In the lab, LaSn3 (Pm-3m) shows a volume of 27.17 Å³/atom (diffraction). Within DFT (PBEsol), L12 LaSn3 (Pm-3m) is found to have an atomic volume of 26 Å3/atom.

chalcopyrite MgSiAs2 ((110)-plane biaxial strain: -1%) was studied in DFT (PBEsol) (remark: without LO-TO splitting), where its highest optical phonon frequency at Γ equals 396 cm⁻¹.

Within DFT (PBEsol), Au2ZnGe (Fm-3m) is found to have an atomic volume of 17 Å3/atom.

Within MACE-MPA-0 (machine-learned potential), the yttrium gallium nitride YGaN2 (I-42d) is found to have a lowest Γ-point phonon frequency excluding acoustic modes (imaginary reported as negative) of 147.1 cm⁻¹.

Within HSE06 hybrid DFT, In2Al2NAs3 (Cm) is found to have a calculated electronic band gap of 0.0 eV.

Cd4Se3O (Cm) was studied in r2SCAN meta-GGA, where its atomic volume equals 25 Å3/atom.

When unstrained GeO2 (hexagonal, quartz type, P3121) is measured, the band gap is 6.6 eV. alpha-quartz GeO2 (-0.8% strain applied along the [1-100] axis) was studied in LAK, where its calculated electronic band gap equals 4.3 eV.

Within r2SCANh, the yttrium scandium aluminum nitride YSc5AlN7 (R3m) (-3% strain applied along the [1-100] axis) is found to have a calculated electronic band gap of 0.9 eV.

Within rVV10, In2Si4O11 (P-1) is found to have a bulk modulus B_0 of 66 GPa.

Ta2Mo3Ni (R-3m) was studied in EAM (force field) (remark: doubtful: it relaxed to a cell whose proportions differ from the given one's by over 8%), where its arithmetic mean of the Voigt and Reuss shear moduli equals 69.63 GPa, its E_VRH equals 186.3 GPa, its elastic tensor component C11 equals 283.1 GPa, its elastic tensor component C12 equals 136.4 GPa, its elastic tensor component C13 equals 149.7 GPa and its elastic tensor component C33 equals 287.0 GPa.

Within r2SCAN meta-GGA, CsK4CuO2Se (P4/mmm) is found to have a lowest Γ-point phonon frequency excluding acoustic modes (imaginary reported as negative) of 51.71 cm⁻¹, a mean clamped-ion dielectric constant of 3.196 and a directionally averaged long-wavelength refractive index of 1.788.

Within AM05, SrMg5 intermetallic (P6/mmm) (remark: doubtful: it includes the strain energy of another functional's geometry) is found to have an E_form of 0.0 eV atom⁻¹.

In experiments on unstrained Pt (Fm-3m), the volume is 15.09 Å³/atom (diffraction). face-centered cubic Pt (+1% strain applied along the [111] axis) was studied in SCAN+rVV10, where its atomic volume equals 15 Å3/atom.

Within r2SCAN meta-GGA, VRh intermetallic (Cmmm) is found to have a longest V–X distance (X = first-shell neighbor) of 2.788 Å.

Ti3MoNi2 (P4/mmm) was studied in DFT (PBEsol), where its density of states N(E) averaged over approximately E_F ± 0.2 eV equals 1.147 states/eV per atom, its arithmetic mean of the Voigt and Reuss shear moduli equals 49.34 GPa, its E_VRH equals 135.1 GPa, its elastic tensor component C11 equals 244.2 GPa, its elastic tensor component C12 equals 163.6 GPa and its elastic tensor component C13 equals 119.3 GPa.

Within r2SCAN meta-GGA, the sodium lithium magnesium chloride NaLiMgCl4 (P2/m) is found to have a mean clamped-ion dielectric constant of 2.553 and a directionally averaged long-wavelength refractive index of 1.598.

BaNi2Ge2O7 (I4/mmm) was studied in r2SCAN meta-GGA (remark: not the ground state), where its maximum atom-resolved spin moment equals 1.675 μ_B.

the barium copper phosphide Ba2Cu3P (Pmm2) was studied in PET-OMat-S (machine-learned potential) (remark: without LO-TO splitting), where its highest optical phonon frequency at Γ equals 277 cm⁻¹.

CaAu2 intermetallic (Imma) was studied in HISS, where its calculated electronic band gap equals 0.0 eV.

Within PET-OMAD-S (machine-learned potential), SnGe2Si2C (P1) is found to have an E_form of 0.2 eV atom⁻¹.

Sc2SiTe (R3m) was studied in HSE06 hybrid DFT, where its E_form equals -1.0 eV atom⁻¹.

Within N12, TiNbCN (R-3m) is found to have a density of states N(E) averaged over approximately E_F ± 0.2 eV of 0.366 states/eV per atom.

Al4Se3SCl4 (P1) was studied in rMS-RPBEl (remark: doubtful), where its average electron effective mass equals 0.46 mₑ.

Pb4SiGe5 (Cm) (cell parameters taken from Sn4SiGe5) was studied in PET-OMat-S (machine-learned potential) (remark: without LO-TO splitting), where its highest optical phonon frequency at Γ equals 359 cm⁻¹.